Calculated properties

Experimentally, PtSi (Pnma) has a = 5.595, b = 3.603, c = 5.932 Å (diffraction, on the paper's own axes) and a density of 12.4 g/cm³ (orthorhombic, 298 K). When orthorhombic PtSi is calculated with DFT (PBE), the unit cell dimension a is 5.660 angstrom, the b-axis length is 3.624 angstrom, the cell length c is 5.996 angstrom, the ρ is 12.05 g/cc, the average nearest-neighbor distance is 2.438 angstrom and the shortest Si–neighbor distance in the first coordination shell is 2.438 angstrom. We ran DFT (PBEsol) on cubic YNiO3 (Pm-3m, #221) (at 3 GPa) and found that its unit cell dimension a is 3.677 angstrom, its ρ is 6.531 g/cc, its average nearest-neighbor distance is 1.991 angstrom and its average Y-site bond length (12 nearest neighbors) is 2.600 angstrom. In experiments on Fe3PO7 (R3m), a = 7.999, c = 6.852 Å (rhombohedral, hexagonal setting, 100 K, synchrotron X-ray powder diffraction) and the density is 4.06 g/cm³ (single crystal, 298 K, X-ray diffraction). We ran DFT (PBE) on grattarolaite (Fe3PO7) (remark: not the ground state) and found that its unit cell dimension a is 8.157 angstrom, its cell length c is 6.981 angstrom, its ρ is 3.845 g/cc and its average nearest-neighbor distance is 1.755 angstrom. We ran DFT (PBEsol) on trigonal ScInN2 (P3m1, #156) (at 5 GPa) and found that its unit cell dimension a is 3.515 angstrom, its cell length c is 5.334 angstrom, its ρ is 5.464 g/cc, its average nearest-neighbor distance is 2.090 angstrom and its average In-site bond length (4 nearest neighbors) is 2.133 angstrom. We ran DFT (r2SCAN) on trigonal La2MgIn9 (P-3m1, #164) (+1.5% biaxial strain in the (0001) plane) and found that its unit cell dimension a is 6.737 angstrom, its cell length c is 8.217 angstrom, its ρ is 6.866 g/cc, its average nearest-neighbor distance is 3.278 angstrom, its shortest La–neighbor distance in the first coordination shell is 3.373 angstrom and its distance from lanthanum to the furthest atom in its first coordination sphere is 3.420 angstrom. When tetragonal PbAl2ZrO6 (P4/mmm, #123) is calculated with DFT (PBEsol), the unit cell dimension a is 3.690 angstrom, the cell length c is 7.457 angstrom, the ρ is 7.333 g/cc and the average nearest-neighbor distance is 1.986 angstrom. When trigonal TiPb2S6 (P-3m1, #164) (-1.5% biaxial strain in the (0001) plane) is calculated with PBE+D3(BJ), the unit cell dimension a is 3.628 angstrom, the cell length c is 17.07 angstrom, the ρ is 5.587 g/cc, the average nearest-neighbor distance is 2.587 angstrom, the shortest Pb–neighbor distance in the first coordination shell is 2.644 angstrom and the distance from lead to the furthest atom in its first coordination sphere is 2.647 angstrom. We ran DFT (r2SCAN) on orthorhombic Ta3Nb2N5 (Amm2, #38) (+0.5% biaxial strain in the (001) plane) and found that its unit cell dimension a is 2.895 angstrom, its b-axis length is 2.957 angstrom, its cell length c is 25.43 angstrom, its ρ is 12.18 g/cc, its average nearest-neighbor distance is 2.223 angstrom and its shortest Nb–neighbor distance in the first coordination shell is 2.243 angstrom. We ran DFT (r2SCAN) on trigonal CdZnSSe (P3m1, #156) (+0.75% biaxial strain in the (0001) plane) and found that its unit cell dimension a is 4.090 angstrom, its cell length c is 13.39 angstrom, its ρ is 4.943 g/cc, its average nearest-neighbor distance is 2.460 angstrom, its shortest Zn–neighbor distance in the first coordination shell is 2.329 angstrom and its distance from zinc to the furthest atom in its first coordination sphere is 2.487 angstrom. When monoclinic SnGe2N4 (Pm, #6) (-0.75% uniaxial strain along [100]) is calculated with DFT (PBE), the unit cell dimension a is 8.208 angstrom, the b-axis length is 3.227 angstrom, the cell length c is 8.335 angstrom, the ρ is 5.446 g/cc, the average nearest-neighbor distance is 1.893 angstrom and the shortest Sn–neighbor distance in the first coordination shell is 1.989 angstrom. We ran rev-vdW-DF2 on SnPt2S3Se3 (P3m1) and found that its unit cell dimension a is 3.700 angstrom, its cell length c is 16.00 angstrom, its ρ is 7.371 g/cc and its average nearest-neighbor distance is 2.533 angstrom. We ran DFT (PBEsol) on BaB2ZrO6 (R-3) (-1% biaxial strain in the (0001) plane) and found that its unit cell dimension a is 5.118 angstrom, its cell length c is 17.11 angstrom, its ρ is 4.444 g/cc, its average nearest-neighbor distance is 1.582 angstrom, its shortest O–neighbor distance in the first coordination shell is 1.375 angstrom and its distance from oxygen to the furthest atom in its first coordination sphere is 1.375 angstrom.